When the Ca-Ni compound CaNi₃ (R-3m) is calculated with r2SCAN, the calculated Eg is 0.00 eV. As measured, it has a band gap of 0 eV (a metal, no gap).

When aluminum vanadium oxide (AlV₃O₉) (C2/c) is calculated with GW (G0W0@HSE06), the calculated Eg is 4.92 eV.

When BaO3 (P-421m) is calculated with r2SCANh, the calculated Eg is 3.87 eV.

When barium aluminum hydride (BaAl₂H₈) (P4/mnc) is calculated with HSE06, the calculated Eg is 3.35 eV.

We ran G0W0 with spin-orbit coupling on Sb₃AsTe₆ (P2₁/m) and found that its calculated Eg is 0.28 eV.

We ran HSE06 on beta-AgVO3 (Cm) and found that its calculated Eg is 2.85 eV.

When S (R-3) is calculated with HSE06, the calculated Eg is 2.93 eV. Experiment gives S (Fddd) a band gap of 2.6 eV (300 K).

We ran an optimally tuned hybrid with spin-orbit coupling on ZnAl2GeN4 (I-42m) and found that its calculated Eg is 4.71 eV.

We ran HSE06 with spin-orbit coupling on palladium telluride (Pd₃Te₄) (C2/m) and found that its calculated Eg is 0.00 eV. Measurements on Pd1.5Te2 (alloy) find a band gap of 0 eV (a metal, no gap).

We ran HSE06 on magnesium cadmium selenide (MgCdSe₂) (Pmn2₁) and found that its calculated Eg is 2.38 eV.

When Sc₂MoO₁₀Te₂ (P2₁/c) is calculated with HSE06, the calculated Eg is 4.12 eV.

We ran HSE06 on Li₂Ca₂P₆O₁₈·8H₂O (P-1) and found that its calculated Eg is 7.42 eV.